Calculated properties

## B2 CoFe (Pm-3m), -1% biaxial strain in the (111) plane
EAM (force field) results
remark: without LO-TO splitting
top optical phonon: 304 cm-1

## ZnTe (P6422), +2.4% (11-20) biaxial strain
HSE06 hybrid DFT results
remark: without LO-TO splitting
top optical phonon: 182 cm-1
lab value: unstrained ZnTe (F-43m): highest zone-centre phonon = 176.8 cm⁻¹ (inelastic neutron scattering at room temperature)

## Sn3Ge2 (Imm2), under an applied pressure of 2 GPa
DFT (PBEsol) results
remark: without LO-TO splitting
top optical phonon: 235 cm-1

## PBiO5 (C2/c)
PET-OMat-S (machine-learned potential) results
remark: without LO-TO splitting
top optical phonon: 971 cm-1

## PbIn2CdCl6 (R3)
r2SCAN meta-GGA results
remark: without LO-TO splitting
top optical phonon: 263 cm-1

## A15 V3As (Pm-3n)
SevenNet-0 (machine-learned potential) results
remark: without LO-TO splitting
top optical phonon: 229 cm-1

## Ga4Cu2Fe (I4/mmm), -2% (100) biaxial strain
MACE-MPA-0 (machine-learned potential) results
remark: without LO-TO splitting
top optical phonon: 274 cm-1

## ZnCdMg2Te4 (P-4m2), +1% (110) biaxial strain
r2SCAN meta-GGA results
remark: without LO-TO splitting
top optical phonon: 290 cm-1